crystal & space group & system & functional & remark & result & experiment \\
\hline
Nb$_2$Zr$_2$C$_3$ & P4/mmm, #123 & - & r2SCAN & - & density 7.00 g/cm³; energy above competing phases 208 meV/atom; cohesive energy 7.34 eV/atom; states at Fermi level 0.72 per eV per atom & - \\
In$_2$BaP$_2$ & P6$_3$/mmc, #194 & - & G0W0@r2SCAN & - & complexity factor of the holes by G0W0 1.5; hole mass by G0W0, in the lightest direction 0.08 mₑ; hole mass by G0W0, in the heaviest direction 0.43 mₑ; assured complexity factor of the holes by G0W0 1.5; assured density-of-states mass of the holes by G0W0 0.23 mₑ & - \\
MgAl2O4 & P21/m & (101) surface & r2SCAN & - & surface energy 1.01 J/m² & MgAl2O4 (spinel, Fd-3m): mean surface energy 1.8 J/m² (surface enthalpy, average over faces, derived indirectly, oxide melt solution calorimetry) \\
Na$_2$Y$_2$O$_7$B$_2$ & P2$_1$/c, #14 & temperature: 300, mass of: Na, mass: 3.0 & Boltzmann equation in r2SCAN, with Na's mass set to 3 & - & lattice thermal conductivity in its worst direction at 300 K by the Boltzmann equation in r2SCAN, with one element's mass changed 1.44 W/(m K); mean lattice thermal conductivity with one isotope of each element at 300 K by the Boltzmann equation in r2SCAN, with one element's mass changed 2.09 W/(m K); mean width of the phonons, as a share of their frequency, at 300 K by the Boltzmann equation in r2SCAN, with one element's mass changed 4.32 %; share of the lattice thermal conductivity that is tunnelling between modes at 300 K by the Boltzmann equation in r2SCAN, with one element's mass changed 27.27 %; share of the heat-carrying phonons' scattering that is by four-phonon collisions at 300 K by the Boltzmann equation in r2SCAN, with one element's mass changed 16.2 %; free path beyond which half of the heat is carried at 300 K by the Boltzmann equation in r2SCAN, with one element's mass changed 16.4 nm & - \\
In$_6$S$_7$ (hexaindium heptasulfide) & P2$_1$/m, #11 & - & Boltzmann equation in r2SCAN+rVV10 & - & share of the lattice thermal conductivity that is tunnelling between modes at 300 K by the Boltzmann equation in r2SCAN 32.19 %; ratio of the lattice thermal conductivity in r2SCAN with dispersion forces at 300 K in the best direction to that in the worst 2.33; lattice thermal conductivity in r2SCAN with dispersion forces at 300 K in the worst direction 0.55 W/(m K); mean width of the phonons, as a share of their frequency, in r2SCAN with dispersion forces at 300 K 4.6 %; mean lattice thermal conductivity at 300 K by the Boltzmann equation in r2SCAN 0.85 W/(m K) & - \\
TiCu$_4$Te$_4$ & I-42m, #121 & - & r2SCAN & - & lattice thermal conductivity along a at 300 K by the Boltzmann equation in r2SCAN 3.98 W/(m K); lattice thermal conductivity along b at 300 K by the Boltzmann equation in r2SCAN 3.98 W/(m K); lattice thermal conductivity along c at 300 K by the Boltzmann equation in r2SCAN 3.40 W/(m K); free path beyond which half of the heat is carried at 300 K by the Boltzmann equation in r2SCAN 82.6 nm; mean lattice thermal conductivity with one isotope of each element at 300 K by the Boltzmann equation in r2SCAN 3.82 W/(m K); share of the heat-carrying phonons' scattering that is by four-phonon collisions at 300 K by the Boltzmann equation in r2SCAN 10.2 % & - \\
Ag$_4$GeTe$_4$ & Cmcm, #63 & - & r2SCAN & - & net moment 0.00 μB per atom & - \\
In5As3Se3 & Pmm2 & - & r2SCAN+rVV10 & - & free path beyond which half of the heat is carried at 300 K by the Boltzmann equation in r2SCAN 36.7 nm; mean lattice thermal conductivity with one isotope of each element at 300 K by the Boltzmann equation in r2SCAN 3.28 W/(m K); share of the heat-carrying phonons' scattering that is by four-phonon collisions at 300 K by the Boltzmann equation in r2SCAN 33.0 %; rise in the lattice thermal conductivity in r2SCAN with dispersion forces at 300 K with one isotope of each element 0.83 % & - \\
Rh$_5$Sc$_4$Ca & P4/mmm, #123 & - & isotropic Eliashberg theory in r2SCAN & - & superconducting temperature by isotropic Eliashberg theory in r2SCAN, with any correction for spin-orbit coupling 0.0 K & - \\
ZrSbO$_4$ & P-1, #2 & temperature: 300, mass of: Sb, mass: 209.0 & Boltzmann equation in r2SCAN, with Sb's mass set to 209 & - & share of the lattice thermal conductivity that is tunnelling between modes at 300 K by the Boltzmann equation in r2SCAN, with one element's mass changed 30.60 %; share of the heat-carrying phonons' scattering that is by four-phonon collisions at 300 K by the Boltzmann equation in r2SCAN, with one element's mass changed 20.0 %; free path beyond which half of the heat is carried at 300 K by the Boltzmann equation in r2SCAN, with one element's mass changed 8.7 nm; lattice thermal conductivity along a at 300 K by the Boltzmann equation in r2SCAN, with one element's mass changed 1.98 W/(m K); lattice thermal conductivity along b at 300 K by the Boltzmann equation in r2SCAN, with one element's mass changed 1.73 W/(m K); lattice thermal conductivity along c at 300 K by the Boltzmann equation in r2SCAN, with one element's mass changed 1.70 W/(m K) & - \\
Ba$_3$O & R-3, #148 & - & r2SCAN & - & width of the hyperbolic range of photon energy 0.00 eV; chroma C* 11; lightness L* 61; redness a* 0.00; yellowness b* 11; least plasma energy over polarisations 1.51 eV & - \\
orthorhombic bismuth tantalate & - & - & r2SCANh & without LO-TO splitting & top optical phonon 918 cm⁻¹ & - \\
Pt$_4$Y$_3$Ge$_6$ & P2$_1$/m, #11 & - & r2SCAN & - & mean ε2 of the transitions between bands from 800 to 2500 nm 28.7; mean absorption of a small sphere in water from 700 to 1350 nm 7.3 μm² per μm³; mean absorption of a small sphere in water from 400 to 700 nm 15.0 μm² per μm³ & - \\
Tb(SH)S & P21/m & - & r2SCAN & - & shear modulus 16 GPa; Young's modulus 45 GPa & - \\
SbTeSe$_4$ & P2/m, #10 & - & r2SCAN+rVV10, from the optical spectrum & - & plasma energy of the free electrons 2.63 eV & - \\
Ga$_5$AgTe$_8$ & P-42m, #111 & temperature: 300, mass of: Ag, mass: 63.5 & Boltzmann equation in r2SCAN+rVV10, with Ag's mass set to 63.5 & - & share of the lattice thermal conductivity that is tunnelling between modes at 300 K by the Boltzmann equation in r2SCAN, with one element's mass changed 2.99 %; share of the heat-carrying phonons' scattering that is by four-phonon collisions at 300 K by the Boltzmann equation in r2SCAN, with one element's mass changed 11.9 %; free path beyond which half of the heat is carried at 300 K by the Boltzmann equation in r2SCAN, with one element's mass changed 53.8 nm; lattice thermal conductivity along a at 300 K by the Boltzmann equation in r2SCAN, with one element's mass changed 4.07 W/(m K); lattice thermal conductivity along b at 300 K by the Boltzmann equation in r2SCAN, with one element's mass changed 4.07 W/(m K); lattice thermal conductivity along c at 300 K by the Boltzmann equation in r2SCAN, with one element's mass changed 1.59 W/(m K) & - \\
CdCu$_2$GeTe$_2$S$_2$ & C2, #5 & (100) surface & r2SCAN & - & ionization potential 4.89 eV & - \\
Pd$_5$Ca & P6/mmm, #191 & - & r2SCAN & - & volume 17.9 Å³ per atom & volume 16.15 Å³/atom (diffraction) \\
MgCoNi & Amm2 & - & r2SCAN & - & volume 13.0 Å³ per atom & - \\
BeCu$_2$GeS$_4$ & I-4, #82 & - & r2SCANh & - & theoretical least direct gap 2.24 eV; theoretical band gap with spin-orbit coupling 2.09 eV; density 4.09 g/cm³; energy above competing phases -12 meV/atom & - \\
9R-barium manganite & - & (10-11) surface & r2SCAN+U & - & ionization potential 4.29 eV & - \\
Al$_2$Mg$_3$S$_6$ & R3, #146 & (11-20) surface & r2SCAN+rVV10 & - & surface energy 0.65 J/m² & - \\
NdPtGe & I41md & - & r2SCAN, with independent particles & - & film's extinction coefficient k at 365 nm 1.67; film's refractive index n at 365 nm 2.74 & - \\
ZnMg$_3$Se$_4$ & I-42m, #121 & - & G0W0 with the Wannier-Mott model (from r2SCAN) & with the binding by the Wannier-Mott model & theoretical optical gap by G0W0 and the Bethe-Salpeter equation 3.91 eV; energy of the lowest direct exciton by G0W0 and the Bethe-Salpeter equation 3.91 eV & - \\
SnRhHf & P-62c, #190 & - & r2SCAN & - & density 11.88 g/cm³; energy above competing phases -29 meV/atom; cohesive energy 5.79 eV/atom; states at Fermi level 0.38 per eV per atom & - \\
Tl4As2O7 & C2/c & - & DD-r2SCANH with spin-orbit coupling & - & theoretical band gap 3.83 eV & - \\
ZnCa$_4$O$_5$ & C2/m, #12 & - & r2SCAN & - & density 3.94 g/cm³; energy above competing phases 63 meV/atom; cohesive energy 5.23 eV/atom & - \\
Rh$_6$SrAs$_4$ & P-6m2, #187 & - & r2SCAN & - & width of the hyperbolic range of photon energy 0.00 eV; chroma C* 3; lightness L* 77; redness a* -3; yellowness b* 0.0; least plasma energy over polarisations 3.00 eV & - \\
Ba4Hf3O10 & I4/mmm & - & QSGW with the vertex & - & band gap by QSGW with the vertex 6.89 eV; least direct gap by QSGW with the vertex 7.08 eV & - \\
In3Se4 & Fd-3m & - & r2SCAN & - & volume 27.7 Å³ per atom & - \\
Y3MgAl & Cmcm & - & r2SCAN & - & shear modulus 36 GPa; Young's modulus 89 GPa & - \\
Cd$_2$GeO$_4$ (cadmium orthogermanate) & R-3, #148 & - & r2SCAN & - & volume 14.9 Å³ per atom & Cd2GeO4 (Pnma): volume 13.54 Å³/atom (diffraction) \\